{"formula": "ordered Sn1.5Ge0.5SiN4", "sg": "R3m", "case": "P at the N position (P_N) (next to 2 Si and 2 Sn), substitution level 1/16", "xc": "DFT (r2SCAN)", "lattice constant a [Å]": 6.106, "lattice constant c [Å]": 14.89, "mean distance from the doped site to its 4 nearest neighbours [Å]": 2.311, "change in volume per atom [%]": 5.373}
{"formula": "Zr5Sn3", "sg": "P63/mcm", "case": "Cd substituting for Sn, 1 in 12", "xc": "DFT (r2SCAN)", "lattice constant a [Å]": 8.513, "lattice constant c [Å]": 5.808, "mean distance from the doped site to its 11 nearest neighbours [Å]": 3.094, "change in volume per atom [%]": -0.079}
{"formula": "Ba2PbB6O12", "sg": "R-3", "xc": "hybrid DFT (HSE06)", "lattice constant a [Å]": 7.223, "lattice constant c [Å]": 19.06}
{"formula": "AgCo3CuAl3", "sg": "P4mm", "xc": "DFT (r2SCAN)", "lattice constant a [Å]": 3.037, "lattice constant c [Å]": 11.34, "density [g/cm³]": 6.813, "mean distance to the nearest neighbour [Å]": 2.519, "mean distance from Cu to its 10 nearest neighbours [Å]": 2.510}
{"formula": "ZrCu3", "sg": "C2/m", "xc": "DFT (r2SCAN)", "lattice constant a [Å]": 8.528, "lattice constant b [Å]": 4.923, "lattice constant c [Å]": 8.602}
{"formula": "SrSbO3", "sg": "C2/m", "xc": "hybrid DFT (HSE06)", "lattice constant a [Å]": 10.09, "lattice constant b [Å]": 5.853, "lattice constant c [Å]": 5.907, "density [g/cm³]": 5.977, "mean distance to the nearest neighbour [Å]": 2.127, "β of the conventional cell [°]": 124.9}
{"formula": "MgZn2-type KAg2", "case": "Hf at the K position (Hf_K), substitution level 1/12", "xc": "DFT (r2SCAN)", "lattice constant a [Å]": 5.785, "lattice constant c [Å]": 9.771, "mean distance from the doped site to its 16 nearest neighbours [Å]": 3.369, "change in volume per atom [%]": -1.995}
{"formula": "Na3TaS4", "sg": "I-42m", "case": "Ru substituting for Ta, 1 in 5", "xc": "hybrid DFT (HSE06)", "lattice constant a [Å]": 6.189, "lattice constant c [Å]": 11.79, "mean distance from the doped site to its 4 nearest neighbours [Å]": 2.182, "change in volume per atom [%]": -0.735}
{"formula": "Mg4Ag3Ge", "sg": "R-3m", "xc": "DFT (r2SCAN)", "lattice constant a [Å]": 4.670, "lattice constant c [Å]": 23.18}
{"formula": "Zr4N3", "sg": "P-1", "case": "Ti substituting for Zr (5-fold site), 1 in 16", "xc": "DFT (r2SCAN)", "lattice constant a [Å]": 3.242, "lattice constant b [Å]": 5.601, "lattice constant c [Å]": 5.598, "mean distance from the doped site to its 5 nearest neighbours [Å]": 2.198, "change in volume per atom [%]": -1.359}
{"formula": "Sr2ScAg4Ge3", "sg": "P-4m2", "xc": "DFT (r2SCAN)", "lattice constant a [Å]": 4.319, "lattice constant c [Å]": 11.96, "density [g/cm³]": 6.470, "mean distance to the nearest neighbour [Å]": 2.794, "mean distance from Sr to its 12 nearest neighbours [Å]": 3.378}
{"formula": "ordered Sc0.4In0.4Ga0.2N", "sg": "R-3m", "xc": "DFT (r2SCAN)", "lattice constant a [Å]": 3.208, "lattice constant c [Å]": 38.61}
{"formula": "VGaO3", "sg": "P63/mmc", "xc": "DFT (r2SCAN)", "lattice constant a [Å]": 3.203, "lattice constant c [Å]": 11.65}
{"formula": "KCdBiCl6", "sg": "P312", "xc": "DFT (r2SCAN)", "lattice constant a [Å]": 6.960, "lattice constant c [Å]": 6.761, "density [g/cm³]": 3.356, "mean distance to the nearest neighbour [Å]": 2.711, "shortest distance between two atoms [Å]": 2.645}
{"formula": "WPd6Zn", "sg": "P4/mmm", "xc": "DFT (r2SCAN)", "lattice constant a [Å]": 3.887, "lattice constant c [Å]": 7.776}
{"formula": "stannite Cu2ZnGeS4", "sg": "I-42m", "case": "Sn substituting for S, 12.5% Sn", "xc": "DFT (r2SCAN)", "lattice constant a [Å]": 5.348, "lattice constant c [Å]": 10.90, "mean distance from the doped site to its 4 nearest neighbours [Å]": 2.574, "change in volume per atom [%]": 5.060}
{"formula": "B5N4P", "sg": "I-4m2", "xc": "DFT (r2SCAN)", "lattice constant a [Å]": 2.689, "lattice constant c [Å]": 19.11}
{"formula": "Sc8CAs3S3", "sg": "R-3m", "case": "Si at the As position (Si_As), substitution level 1/6", "xc": "DFT (r2SCAN)", "lattice constant a [Å]": 7.427, "lattice constant c [Å]": 18.44, "mean distance from the doped site to its 6 nearest neighbours [Å]": 2.636, "change in volume per atom [%]": 0.145}
{"formula": "SnSi7", "sg": "I-42m", "case": "Ga substituting for Sn, 1 in 4", "xc": "DFT (r2SCAN)", "lattice constant a [Å]": 5.539, "lattice constant c [Å]": 11.13, "mean distance from the doped site to its 4 nearest neighbours [Å]": 2.416, "change in volume per atom [%]": -1.358}
{"formula": "Ti2Ga", "sg": "Cmcm", "xc": "DFT (r2SCAN)", "lattice constant a [Å]": 3.032, "lattice constant b [Å]": 13.96, "lattice constant c [Å]": 4.562, "density [g/cm³]": 5.690, "mean distance to the nearest neighbour [Å]": 2.726, "shortest distance between two atoms [Å]": 2.705}
{"formula": "CdSe", "sg": "Fm-3m", "xc": "DFT-PBEsol", "lattice constant a [Å]": 5.628}
{"formula": "K4CuP2", "sg": "R-3m", "xc": "DFT-PBEsol", "lattice constant a [Å]": 5.483, "lattice constant c [Å]": 26.07, "density [g/cm³]": 2.069, "mean distance to the nearest neighbour [Å]": 2.804, "mean distance from Cu to its 2 nearest neighbours [Å]": 2.156}
{"formula": "CdBi2", "sg": "I4122", "case": "In at the Cd position (In_Cd), substitution level 1/8", "xc": "DFT (r2SCAN)", "lattice constant a [Å]": 8.927, "lattice constant c [Å]": 5.322, "mean distance from the doped site to its 4 nearest neighbours [Å]": 3.051, "change in volume per atom [%]": 0.980}
{"formula": "LaPtI", "sg": "P-3m1", "xc": "HSE06+D3", "lattice constant a [Å]": 4.397, "lattice constant c [Å]": 11.71, "density [g/cm³]": 7.803, "mean distance to the nearest neighbour [Å]": 2.989, "mean spacing of the layers [Å]": 11.71}
{"formula": "K3AuSe2", "sg": "R-3c", "observed": "a = 8.903, c = 18.09 Å (diffraction)", "xc": "DFT (r2SCAN)", "lattice constant a [Å]": 8.922, "lattice constant c [Å]": 18.21}
{"formula": "CaMn2As2", "sg": "P-3m1", "case": "Bi at the As position (Bi_As), substitution level 1/12", "xc": "DFT (r2SCAN)", "lattice constant a [Å]": 4.258, "lattice constant c [Å]": 7.026, "mean distance from the doped site to its 4 nearest neighbours [Å]": 2.773, "change in volume per atom [%]": 2.418}
{"formula": "InGa3BP5", "sg": "R3m", "xc": "hybrid DFT (HSE06)", "lattice constant a [Å]": 3.799, "lattice constant c [Å]": 47.08, "density [g/cm³]": 4.145, "mean distance to the nearest neighbour [Å]": 2.268, "shortest distance between two atoms [Å]": 1.954}
{"formula": "ScAuO3", "sg": "Cmmm", "xc": "DFT (r2SCAN)", "lattice constant a [Å]": 8.069, "lattice constant b [Å]": 10.09, "lattice constant c [Å]": 3.160}
{"formula": "Ge2Si", "sg": "Cm", "case": "In at the Ge position (In_Ge) (next to 2 Ge and 2 Si), substitution level 1/24", "xc": "DFT (r2SCAN)", "lattice constant a [Å]": 6.846, "lattice constant b [Å]": 11.81, "lattice constant c [Å]": 6.544, "mean distance from the doped site to its 4 nearest neighbours [Å]": 2.549, "change in volume per atom [%]": 1.328}
{"formula": "PtNi2", "sg": "C2/m", "case": "Cu at the Ni position (Cu_Ni) (next to 8 Ni and 4 Pt), substitution level 1/24", "xc": "DFT-PBEsol", "lattice constant a [Å]": 8.092, "lattice constant b [Å]": 3.665, "lattice constant c [Å]": 5.144, "mean distance from the doped site to its 12 nearest neighbours [Å]": 2.573, "change in volume per atom [%]": 0.210}
{"formula": "La3Ru", "sg": "Pnma", "case": "Cu at the Ru position (Cu_Ru), substitution level 1/8", "xc": "DFT (r2SCAN)", "lattice constant a [Å]": 7.301, "lattice constant b [Å]": 10.06, "lattice constant c [Å]": 6.792, "mean distance from the doped site to its 6 nearest neighbours [Å]": 3.043, "change in volume per atom [%]": 0.016}
{"formula": "MgIrZn2", "sg": "I4/mmm", "xc": "DFT (r2SCAN)", "lattice constant a [Å]": 3.806, "lattice constant c [Å]": 7.897}